Computed values

At the HSE06 level, tetragonal BaYAu₂ (space group P4/mmm) (remark: doubtful) shows a N(E) within ~0.2 eV of E_F of 0.643 states/eV per atom.

At the PBEsol level, TiW2Ga (space group P4/mmm) shows a N(E) within ~0.2 eV of E_F of 0.511 states/eV per atom, an average Fermi velocity of 5.001 10⁵ m/s, a directionally averaged bare plasma frequency of 5.133 eV, a Drude plasma frequency for light polarized in the basal plane of 5.578 eV, an intraband plasma energy for polarisation parallel to the c axis of 4.101 eV and a mean ρ_0 × λ over crystal directions of 11.35 10⁻¹⁶ Ω m².

Experimentally, HfZrB4 (alloy, P6/mmm) has a Young's modulus of 528.2 GPa (98% dense, micro-indentation). According to r2SCAN, hexagonal HfZrB₄ (space group P6/mmm) has a N(E) within ~0.2 eV of E_F of 0.093 states/eV per atom, a polycrystalline shear modulus in the Voigt-Reuss-Hill approximation of 248.8 GPa, a Young's modulus (Voigt–Reuss–Hill average) of 561.7 GPa, an elastic stiffness constant C11 of 607.2 GPa, an elastic stiffness constant C12 of 57.83 GPa and an elastic stiffness constant C13 of 122.1 GPa.

At the r2SCAN level, orthorhombic TiGa (space group Amm2) shows a N(E) within ~0.2 eV of E_F of 0.854 states/eV per atom and a total-energy difference E − E_P4/mmm of 78.06 meV atom⁻¹.

According to MS2, tetragonal TaCu₂Al (space group P4/mmm) (at the lattice parameters of TaCo₂Al) (remark: doubtful) has a N(E) within ~0.2 eV of E_F of 0.470 states/eV per atom.

At the LDA level, trigonal TiVTaS₆ (space group P3m1) (at the lattice parameters of TiSnTaS₆) shows a N(E) within ~0.2 eV of E_F of 0.505 states/eV per atom, a near-E_F spin polarization of 41.15 % and a highest spin moment of any atom of 1.082 Bohr magnetons.

At the optB88-vdW level, tetragonal Y₂GaSb₄ (space group P-4m2) shows a N(E) within ~0.2 eV of E_F of 0.418 states/eV per atom.

At the AM05 level, tetragonal Au₂CoSnS₄ (space group I-42m) shows a N(E) within ~0.2 eV of E_F of 0.635 states/eV per atom.

According to HSE06, cubic MgYPdGa (space group F-43m) has a N(E) within ~0.2 eV of E_F of 0.412 states/eV per atom and an average Fermi velocity of 7.346 10⁵ m/s.

According to r2SCAN, trigonal Ga₃AlN₃P (space group P3m1) has a N(E) within ~0.2 eV of E_F of 0.051 states/eV per atom.

At the r2SCAN level, rhombohedral GeSn₅C₂ (space group R3m) shows a N(E) within ~0.2 eV of E_F of 0.272 states/eV per atom.

According to sX-LDA, tetragonal Au₂CuSi (space group P4/mmm) has a N(E) within ~0.2 eV of E_F of 0.238 states/eV per atom and an average Fermi velocity of 11.27 10⁵ m/s.

At the r2SCAN+SOC level, Zn3Ag (space group Cmmm) (on the lattice of Cd3Ag) shows a N(E) within ~0.2 eV of E_F of 0.321 states/eV per atom and an average Fermi velocity of 10.71 10⁵ m/s.

According to HSE06, Ca2IrCdC (space group P4/mmm) has a N(E) within ~0.2 eV of E_F of 0.314 states/eV per atom, a polycrystalline shear modulus in the Voigt-Reuss-Hill approximation of 46.28 GPa, a Young's modulus (Voigt–Reuss–Hill average) of 115.9 GPa, an elastic stiffness constant C11 of 133.0 GPa, an elastic stiffness constant C12 of 9.75 GPa and an elastic stiffness constant C13 of 29.21 GPa.

At the rev-vdW-DF2 level, trigonal Ag₂In₃ (space group P-3m1) shows a N(E) within ~0.2 eV of E_F of 0.402 states/eV per atom.

At the HISS level, tetragonal Nb₄Rh (space group I4/m) shows a N(E) within ~0.2 eV of E_F of 0.466 states/eV per atom.

At the OFR2 level, orthorhombic PdNiAuIn (space group Pmmm) shows a N(E) within ~0.2 eV of E_F of 0.278 states/eV per atom.

At the r2SCAN+rVV10 level, rhombohedral Ge₆SiC (space group R3m) shows a N(E) within ~0.2 eV of E_F of 0.059 states/eV per atom.

According to optB88-vdW, hexagonal TaAl (space group P6₃/mmc) has a N(E) within ~0.2 eV of E_F of 0.491 states/eV per atom and an average Fermi velocity of 5.754 10⁵ m/s.

According to PBEsol+U+SOC, tetragonal DyTi₂Co₂ (space group I4/mmm) (+1.5% axial strain in the [100] direction) has a N(E) within ~0.2 eV of E_F of 0.844 states/eV per atom, a highest spin moment of any atom of 4.934 Bohr magnetons and a maximum on-site orbital magnetic moment (absolute value) of 2.840 Bohr magnetons.

According to MS-PBEl, SrPt2Al (space group R-3m) has a N(E) within ~0.2 eV of E_F of 0.376 states/eV per atom and an average Fermi velocity of 6.203 10⁵ m/s.

At the HSE06 level, hexagonal Y₂AgAuTe (space group P-6m2) (at a pressure of 3 GPa) shows a N(E) within ~0.2 eV of E_F of 0.761 states/eV per atom.

According to HISS, Zn (space group Fm-3m) has a N(E) within ~0.2 eV of E_F of 0.279 states/eV per atom.

At the LDA+SOC level, tetragonal TaSb₂N₃ (space group P4/mmm) shows a N(E) within ~0.2 eV of E_F of 0.554 states/eV per atom.

At the PBEsol level, orthorhombic TiNbFe (space group Imma) shows a N(E) within ~0.2 eV of E_F of 0.946 states/eV per atom, a polycrystalline shear modulus in the Voigt-Reuss-Hill approximation of 64.26 GPa, a Young's modulus (Voigt–Reuss–Hill average) of 172.7 GPa, a ν_VRH of 0.344, a longitudinal wave velocity of the polycrystalline aggregate of 6.087 km/s and a S-wave velocity of the polycrystalline material of 2.971 km/s.

At the HSE06 level, trigonal ZrCo₂P₂ (space group P-3m1) (+2% axial strain in the [11-20] direction) shows a N(E) within ~0.2 eV of E_F of 0.434 states/eV per atom, a strain energy of 3.677 meV atom⁻¹ and a σ_uniaxial (tensile > 0) of 4.500 GPa.

At the HSEsol level, MgPdCuSi (space group F-43m) shows a N(E) within ~0.2 eV of E_F of 0.212 states/eV per atom and an average Fermi velocity of 11.94 10⁵ m/s.

At the HSE06 level, orthorhombic Co₄Ni (space group Immm) (under biaxial strain of +1.2% in the (100) plane) shows a N(E) within ~0.2 eV of E_F of 0.252 states/eV per atom, a near-E_F spin polarization of -5.53 %, a highest spin moment of any atom of 2.205 Bohr magnetons, a strain energy of -10.41 meV atom⁻¹ and a mean in-plane stress σ_∥ (positive = tensile) of 3.471 GPa.

At the HSE06 level, tetragonal VIr₂Rh (space group P4/mmm) (under biaxial strain of -2% in the (110) plane) shows a N(E) within ~0.2 eV of E_F of 0.329 states/eV per atom, an average Fermi velocity of 6.903 10⁵ m/s, a strain energy of 26.41 meV atom⁻¹ and a mean in-plane stress σ_∥ (positive = tensile) of -16.29 GPa.

According to PBEsol, MgZrPd2 (space group P4/mmm) has a N(E) within ~0.2 eV of E_F of 0.745 states/eV per atom, an average Fermi velocity of 4.056 10⁵ m/s, a directionally averaged bare plasma frequency of 5.516 eV, a Drude plasma frequency for light polarized in the basal plane of 5.183 eV, an intraband plasma energy for polarisation parallel to the c axis of 6.129 eV and a mean ρ_0 × λ over crystal directions of 9.030 10⁻¹⁶ Ω m².

At the r2SCAN+rVV10 level, trigonal Ag₂GaTlO₄ (space group P-3m1) shows a N(E) within ~0.2 eV of E_F of 0.184 states/eV per atom.

According to r2SCAN, tetragonal TiRu₂Ni (space group P4/mmm) has a N(E) within ~0.2 eV of E_F of 0.925 states/eV per atom and an average Fermi velocity of 4.145 10⁵ m/s.